DFT results

monoclinic SrGeP$_{2}$O$_{8}$ (C2/m); MACE-MPA-0 (machine-learned potential); volume: 12.8 Å^3/atom [experimental value: SrGeP2O8 (C2/c): volume = 12.17 Å³/atom (293 K, diffraction)]
rhombohedral IrCo$_{4}$Pt$_{2}$ (R3m); MACE-MPA-0 (machine-learned potential); bulk modulus K: 243 GPa
monoclinic Ca$_{5}$Pt$_{4}$ (C2/m); r2SCAN-L (remark: doubtful: the k-mesh, or the interpolation on it, may be too coarse); density of states N(E) averaged over approximately E$_{F}$ ± 0.2 eV: 0.276 states/eV per atom
Ca2ScAg4Ge3 (P-4m2); HSE06 hybrid DFT; volume: 21.4 Å^3/atom
triclinic C$_{10}$H$_{8}$Br$_{2}$F$_{2}$Sb$_{2}$Pt (P$\bar{1}$), (100)-plane biaxial strain: +2%, cell clamped out of plane; rVV10; strain energy: 1.462 meV atom⁻¹; direction-averaged in-plane stress σ$_{ip}$ (positive for tension): 0.746 GPa
orthorhombic CoC$_{4}$N$_{2}$H$_{4}$I$_{2}$ (Cmmm); rVV10; minimum optical phonon frequency ω$_{min}$ at the Γ point (imaginary modes negative): -63.20 1/cm
rhombohedral manganese ditelluride (R$\bar{3}$m); r2SCAN+rVV10; density of states N(E) averaged over approximately E$_{F}$ ± 0.2 eV: 0.423 states/eV per atom; spin polarisation in the vicinity of the Fermi level: 64.30 %; maximum spin magnetic moment on a single atom: 3.663 μB [experimental value: MnTe2 (pyrite, Pa-3): ordered moment = 5 μB (for Mn)]
monoclinic HfV$_{2}$Te$_{4}$ (Cm); MVS; maximum spin magnetic moment on a single atom: 2.575 μB